Calculated properties

With TM, we obtain for PdV₂N (space group R3̄m) an E_f of -0.73 eV/atom.
With PBEsol, we obtain for ordered In₀.₂₅Ga₀.₂₅Al₀.₅P (space group I4̄) a relative permittivity εr (electronic contribution, averaged over directions) of 9.495 and an orientationally averaged refractive index in the long-wavelength limit of 3.081.
Calculations on ordered WTiGe₁.₅Si₂.₅ (space group P4mm) with PBEsol yield a lowest zone-center optical phonon frequency (negative if imaginary) of 126.4 cm-1, a basal-plane ρe-ph at room temperature of 16.41 μΩ cm, a phonon-limited resistivity along the c axis at room temperature of 23.25 μΩ cm, a λ of 0.314 and an electron mean free path (EMFP) at room temperature of 9.550 nm.
With PET-MAD-S 1.6 (machine-learned potential), we obtain for HgSn2ZnTe4 (space group C2/m) (remark: without LO-TO splitting) a highest-frequency Γ mode without LO–TO splitting of 131 cm-1.
Calculations on BaSnO3 (space group C2/m) with HSE06 yield a theoretical energy gap of 3.86 eV. As measured, BaSnO3 (cubic perovskite, Pm-3m) has a band gap of 3.17 eV (single crystal, 5 K, optical absorption).
Calculations on YBiSbInO₆ (space group R3) (pressurized to 2 GPa) with r²SCAN (remark: without LO-TO splitting) yield a highest-frequency Γ mode without LO–TO splitting of 668 cm-1.
With PBEsol, we obtain for Nb3Mo (space group Fm-3m) an atomic volume of 16.8 A^3/atom.
With r2SCAN+rVV10, we obtain for Fe₃Sr₂O₅ (space group Cmmm) an E_f of -2.04 eV/atom.
Calculations on GaZnAgS₃ (space group Cm) with HSE06 yield a lowest zone-center optical phonon frequency (negative if imaginary) of 48.82 cm-1.
Calculations on Be5STe4 (space group Imm2) with PBEsol yield a polycrystalline shear wave velocity of 3.032 km s⁻¹ and a Debye characteristic temperature from elastic data of 366.4 K.
Calculations on Si₂GeO₆ (space group Cc) with PBEsol yield an atomic volume of 13.2 A^3/atom.
Calculations on Sr₃Ra₃Te₂O₄ (space group P1̄) with PET-MAD-S 1.6 (machine-learned potential) yield a compression modulus of 29 GPa.
With PBEsol, we obtain for Ga₂Ti₄VTa (space group I4/mmm) (under biaxial strain of -1% in the (001) plane) a net spin moment of 0.15 μ_B/atom.
Calculations on ordered Hg₀.₅Cd₀.₅C₂N₂S₂ (space group I4̄) (+1.5% uniaxial deformation along [100]) with PBEsol (remark: without LO-TO splitting) yield a highest-frequency Γ mode without LO–TO splitting of 2161 cm-1. Measurements on unstrained Hg0.5Cd0.5C2N2S2 (I-4) find a highest zone-centre phonon of 2120 cm⁻¹ (FTIR absorption).
Calculations on Bi₄Se₃O₄ (space group Amm2) with PBEsol (remark: doubtful) yield a relative permittivity εr (electronic contribution, averaged over directions) of 13.98 and an orientationally averaged refractive index in the long-wavelength limit of 3.738.
Calculations on Cs2Bi2O5 (space group P1) with PBEsol yield an atomic volume of 23.2 A^3/atom.
With LDA, we obtain for Hg4S2SeTe (space group I-42m) an E_f of -0.21 eV/atom.
Calculations on Zr3Zn2In (space group P4/mmm) with MACE-MPA-0 (machine-learned potential) yield an elastic stiffness constant C44 of 70.61 GPa, a Poisson's ratio νH in the Hill approximation of 0.315, a longitudinal wave speed cL in a polycrystal of 4.492 km s⁻¹, a polycrystalline shear wave velocity of 2.334 km s⁻¹ and a Debye characteristic temperature from elastic data of 287.4 K.
With HSE06, we obtain for Zn₂BeCdS₄ (space group P3m1) a lowest zone-center optical phonon frequency (negative if imaginary) of 45.54 cm-1.
Calculations on powellite (calcium molybdenum oxide) (under biaxial strain of +1% in the (110) plane) with vdW-DF-C09 yield an E_strained − E_unstrained of 1.118 meV per atom and a half-trace of the in-plane stress tensor (compression negative) of 1.408 GPa.
With HSE06, we obtain for Ba4Sb2O (space group I4mm) (on the lattice of Sr4Sb2O) an avg. NN distance rNN of 2.849 angstrom and an avg. 1NN shell distance (Ba site) of 3.283 angstrom.
Calculations on AuCs₃Br₂ (space group I4/mmm) with N12 (remark: without LO-TO splitting) yield a highest-frequency Γ mode without LO–TO splitting of 71 cm-1.
With HSE06, we obtain for CuRuTi₄ (space group P4/mmm) a theoretical energy gap of 0.00 eV.
With PBEsol, we obtain for Ga₅MoSc₂ (space group I4mm) a bulk resistivity at room temperature of 68.6 μΩ cm.
With LDA, we obtain for AlCu (space group P6/mmm) (+1.2% uniaxial strain along [1-100]) a density of states within about 0.2 eV of the Fermi energy of 0.295 states/eV per atom, an E_strained − E_unstrained of 0.907 meV per atom and an axial stress under uniaxial loading (tensile positive) of 1.862 GPa.
Calculations on ordered Sc₀.₂₅Al₀.₇₅N (space group R3m) with r²SCAN yield an atomic volume of 11.4 A^3/atom.
Calculations on BaZrS₃ (barium zirconium trisulfide) (space group R3̄c) with vdW-DF-C09 yield an electron effective mass m* of 0.30 mₑ.
With PBEsol, we obtain for rock-salt indium(III) phosphide a compression modulus of 85 GPa. Measurements on InP (Fm-3m) find a bulk modulus of 130 GPa (6-coordinate, high-pressure phase).
Calculations on Al2GeS (space group I-42d) with PET-OMAD-S (machine-learned potential) (remark: without LO-TO splitting) yield a highest-frequency Γ mode without LO–TO splitting of 391 cm-1.
With r²SCAN, we obtain for LaPtP (space group P-6m2) a density of states within about 0.2 eV of the Fermi energy of 0.378 states/eV per atom and an average Fermi velocity of 3.200 10⁵ m/s.
Calculations on Al₃PtCu₂ (space group Cmmm) with HSE06 yield a density of states within about 0.2 eV of the Fermi energy of 0.211 states/eV per atom.
Calculations on Hf2VNbN4 (space group P3m1) with rev-vdW-DF2 (remark: doubtful: it includes the strain energy of another functional's geometry) yield an E_f of -1.62 eV/atom.